CeTi2O6 [P-31m] by r²SCAN → ΔHf -3.42 eV per atom [experimental value: CeTi2O6 (C2/m): formation enthalpy = -2949 kJ/mol, or -3.396 eV/atom (298 K, oxide melt drop solution calorimetry)]
TlOH·H₂O [Pc, no. 7] by vdW-DF2 → ΔHf -0.94 eV per atom
FeP₂S [P1̄, no. 2], non-spin-polarized by r²SCAN → ΔHf -0.38 eV per atom
BeSnF₄ [Pbcn, no. 60] by r2SCAN+rVV10 → ΔHf -2.94 eV per atom